At the r2SCAN+rVV10 level, the (110) facet of As3 In4 Te1 (space group I-42m, tetragonal) shows a surface energy of 0.57 J/m2.
According to r2SCAN, of the electrons alone, at long wavelengths, KMgPO4 (space group Pna21) has a birefringence of 0.010 and a RI of 1.506.
At the r2SCAN level, Ga8 Mg2 Ni9 (space group R-3m, rhombohedral) shows a phonon-limited resistivity along the most conductive direction at 300 K of 4.01 μΩ cm, a resistivity anisotropy ρ<sub>max</sub>/ρ<sub>min</sub> of 7.54, a Ziman resistivity ρ<sub>e</sub>-ph at T = 77 K (r²SCAN) of 1.38 μΩ cm, a r2SCAN phonon-limited TCR at 300 K of 0.367 % per K, a τ<sub>Drude</sub> (300 K, r2SCAN) of 21.5 fs and a ħω_p (r²SCAN) of 4.89 eV.
At the r2SCAN level, La2HgThO6 (space group R-3m) shows a D<sub>calc</sub> of 7.64 g cm⁻³, a decomposition energy (negative if stable) of 1 meV per atom and an E<sub>coh</sub> of 6.36 eV atom⁻¹.
At the r2SCAN+rVV10 level, Ge2 Se3 Si1 (space group P2<sub>1</sub>/m, monoclinic) shows a bulk modulus K of 29 GPa.
According to r2SCAN+U, Cs3 Cu1 O2 (space group P4<sub>1</sub>2<sub>1</sub>2, tetragonal) has an enthalpy of formation of -1.18 eV atom⁻¹.
At the r2SCAN+rVV10 level, Bi1 Sc1 Te1 (space group P4/nmm, tetragonal) shows a net magnetization of 0.00 μB/atom.
According to a calculation of effective masses (r2SCAN on HSE06's structure, without spin-orbit coupling), Ge1 O8 Ti3 (space group P-4m2, tetragonal) has an electron density-of-states effective mass of 1.71 m_0, a hole DOS mass of 2.28 m_0, an average effective mass of holes of 2.19 m_0, a smallest vertical gap to the next band up among states near the conduction band edge of 0.20 eV, a smallest principal value of the conduction-band effective mass tensor of 0.53 m_0 and an energy separation between the CBM and the opposite-spin conduction band edge of 0.00 eV.
According to phonons at Γ and the response to a field (r2SCAN), S4 Se1 Sn5 (space group Cmc2<sub>1</sub>, orthorhombic) (temperature: 600, bands: hse06, carriers: holes, doping: 19) has a static dielectric constant ε<sub>s</sub> (AMSET input) of 22.9 and an effective polar optical phonon energy ħω_po of 28 meV.
According to r2SCAN, In1 La1 P2 S6 (space group P2<sub>1</sub>, monoclinic) has a bulk modulus K of 22 GPa.
According to r2SCAN, Hf2 O9 Ta2 (space group C2/c, monoclinic) has a shear modulus G of 84 GPa and a Young's modulus E of 214 GPa.
According to PBEsol, Bi2 Tl1 (space group P6/mmm, hexagonal) has a logarithmically averaged phonon energy ħω_log including SOC of 4.1 meV, a London magnetic penetration depth of the defect-free crystal with spin-orbit coupling (SOC) of 50 nm, a superconducting coherence length in the clean limit, including spin-orbit coupling of 76 nm, a superconducting gap variation over the Fermi surface with SOC of 29 % and a λ<sub>ep</sub>⟨(ħω)²⟩ including spin–orbit effects of 43 meV².
According to an optimally tuned hybrid (PBE-based), Cu1 In3 Se5 (space group P1, triclinic) has an optimally tuned α<sub>SR</sub> of 29.6 % and a spatial spread of the Wannier orbital on which the hybrid functional is tuned of 2.64 Å².
At the r2SCAN with independent particles and HSE06's gap, at long wavelengths level, LaTcO5 (space group I41/amd) shows an independent-particle birefringence Δn in the long-wavelength limit of 0.098 and a static refractive index in the independent-particle approximation of 2.07.
According to Boltzmann equation in r2SCAN+D4, with Se's mass set to 32.1, 2H-MoSe<sub>2</sub> (space group P6<sub>3</sub>/mmc, hexagonal) (temperature: 300, mass of: Se, mass: 32.1) has a Tr(κ<sub>ph</sub>)/3 at T = 300 K from the phonon Boltzmann equation at the r2SCAN level, with one atomic species assigned a different mass of 59.21 W m⁻¹ K⁻¹, a r2SCAN Boltzmann-transport lattice thermal conductivity κ<sub>l</sub> along the best-conducting direction at 300 K after mass substitution on one element of 87.43 W m⁻¹ K⁻¹, a lattice thermal conductivity along the least conductive direction at 300 K (BTE, r2SCAN, one element's atomic mass modified) of 2.79 W m⁻¹ K⁻¹, a κ<sub>lat</sub> anisotropy ratio (max/min) at 300 K from the r2SCAN phonon BTE with mass substitution on a single element of 31.38, a κ<sub>lat</sub> (avg., isotopically pure, 300 K, r2SCAN-BTE, mass of one element modified) of 73.16 W m⁻¹ K⁻¹ and a mean relative phonon linewidth at 300 K (BTE, r2SCAN, one element's mass changed) of 0.22 %.
According to PBEsol, YO (space group Fm-3m) has a bulk modulus K of 158 GPa.
According to r2SCAN, LiBeAlO3 (space group R3m) has a volume of 7.6 A^3/atom.
At the r2SCAN+rVV10 level, La3YIn4Bi4Sb4 (space group Pm) shows a bulk modulus K of 56 GPa.
According to HSE06, Be13 Li1 Lu1 Pt3 (space group Imm2, orthorhombic) has a calculated band gap of 0.66 eV.
According to r2SCAN, Au1 Ca1 (space group Cmcm, orthorhombic) has a volume of 25.1 A^3/atom.
At the HSE06 level, chalcopyrite CuAlSe<sub>2</sub> shows a calculated E<sub>g</sub>^dir of 2.28 eV, a calculated SOC-corrected band gap of 2.24 eV, a D<sub>calc</sub> of 4.70 g cm⁻³ and a decomposition energy (negative if stable) of -77 meV per atom. In the lab, it shows a band gap of 2.65 eV (chalcopyrite, 110 K), a band gap of 2.67 eV (295 K) and a density of 4.7 g/cm³ (chalcopyrite).
At the r2SCAN level, Cu5 Pd4 Sr1 Zn4 (space group I4/mcm, tetragonal) shows a room-temperature resistivity of 9.0 μΩ cm.
At the r2SCAN+U level, Zn4MoO5 (space group P42/mmc) shows a bulk modulus K of 146 GPa.
At the r2SCAN level, Cl3 Cs1 Hg1 (space group Pnma, orthorhombic) shows an enthalpy of formation of -1.38 eV atom⁻¹.
At the r2SCAN level, Au1 In3 Mg2 Rh2 Ti3 (space group I-4m2, tetragonal) shows a shear modulus G of 46 GPa and a Young's modulus E of 122 GPa.
According to r2SCAN, B6 Ir1 W2 (space group Cmcm, orthorhombic) has an enthalpy of formation of -0.34 eV atom⁻¹.
At the r2SCAN level, N10 Ta3 V5 (space group Cmcm, orthorhombic) shows a volume of 9.9 A^3/atom.
According to r2SCAN+rVV10, Si2B6As (space group Ccce) has a calculated E<sub>g</sub>^dir of 2.61 eV.
According to r2SCAN+D4, with independent particles, NbGaSi (space group Fdd2) has an Im(ñ) of the film at 365 nm of 1.90 and a film n at 365 nm of 3.55.
According to r2SCAN, the (331) facet of Al1 Rh1 Ru1 Ti1 (space group F-43m, cubic) has a surface energy of 2.94 J/m2.
According to r2SCAN, LuPd3Se4 (space group Pm-3n) has a bulk modulus K of 100 GPa.
According to r2SCAN+U, β-NiB<sub>4</sub>O<sub>7</sub> (temperature: 300) (remark: without scattering by spins) has a maximum directional κ<sub>L</sub> at 300 K from the r2SCAN+U phonon Boltzmann transport equation of 38.88 W m⁻¹ K⁻¹, an orientation-averaged κ<sub>ph</sub> at 300 K with all elements monoisotopic (Boltzmann transport, r2SCAN with a Hubbard U correction) of 37.86 W m⁻¹ K⁻¹, a lattice thermal conductivity along the a axis at 300 K from the Boltzmann transport equation with r2SCAN+U of 33.42 W m⁻¹ K⁻¹, a b-axis κ<sub>L</sub> at 300 K from the phonon BTE with r2SCAN+U of 37.62 W m⁻¹ K⁻¹ and a c-axis lattice thermal conductivity at 300 K from the Boltzmann transport equation with r2SCAN+U of 38.88 W m⁻¹ K⁻¹.